DFT results

HSE06 gives Mo$_{8}$Ta (space group I4/mmm) (at 4.5 gigapascals) a volume per atom of 15.4 Å³/atom.
PET-OMAD-S (machine-learned potential) gives Ga2AlN3 (space group Imm2) (-1% biaxial strain in the (001) plane) a volume per atom of 11.0 Å³/atom.
PBEsol predicts that MnO$_{3}$Sr$_{2}$ (space group Immm) (uniaxial strain ∥ [010]: -1%) has a volume per atom of 14.1 Å³/atom.
r2SCAN gives Ca2MgTe2S (space group Immm) a volume per atom of 27.7 Å³/atom.
MS1 predicts that Na$_{2}$SnSrTe$_{4}$ (space group I$\bar{4}$2m) has a volume per atom of 32.6 Å³/atom.
PET-OMAD-S+D3(BJ) (machine-learned potential) gives Al$_{6}$As$_{5}$Sb (space group C222) (at 1 gigapascals) a volume per atom of 22.8 Å³/atom.
HSE06 predicts that Y2LaCu (space group P4mm) has a volume per atom of 29.3 Å³/atom.
r2SCAN gives Al$_{2}$CaPt$_{3}$ (space group P6/mmm) a volume per atom of 17.6 Å³/atom.
MEAM (force field) gives MoPt$_{4}$ (space group I4/m) (-0.5% (001) biaxial strain) a volume per atom of 14.9 Å³/atom.
Measurements on AgI2Tl (I4/mcm) at ambient pressure find a volume of 33.30 Å³/atom (diffraction). PET-OMat-S (machine-learned potential) predicts that AgI$_{2}$Tl (space group I4/mcm) (at 2 gigapascals) has a volume per atom of 32.3 Å³/atom.
r2SCAN predicts that Cu$_{2}$HfSi$_{2}$ (space group I4/mmm) has a volume per atom of 14.0 Å³/atom.
Measurements on unstrained Fe3O4 (Fd-3m) find a volume of 10.56 Å³/atom (diffraction). PBEsol gives magnetite (Fe$_{3}$O$_{4}$) (uniaxial strain ∥ [001]: +3%) (remark: doubtful) a volume per atom of 9.3 Å³/atom.
OFR2 predicts that Co$_{2}$FeNPd (space group P4/mmm) has a volume per atom of 10.8 Å³/atom.
HSE03 gives Al$_{3}$Ni$_{2}$Rh (space group P$\bar{3}$m1) a volume per atom of 12.3 Å³/atom.
PET-MAD-S 1.6 (machine-learned potential) predicts that ordered In$_{0.75}$Ga$_{0.25}$As (space group Pmm2) has a volume per atom of 27.0 Å³/atom.
SevenNet-l3i5+D3(BJ) (machine-learned potential) gives ordered Ba$_{0.25}$Ca$_{0.75}$S (space group Cmmm) a volume per atom of 25.0 Å³/atom.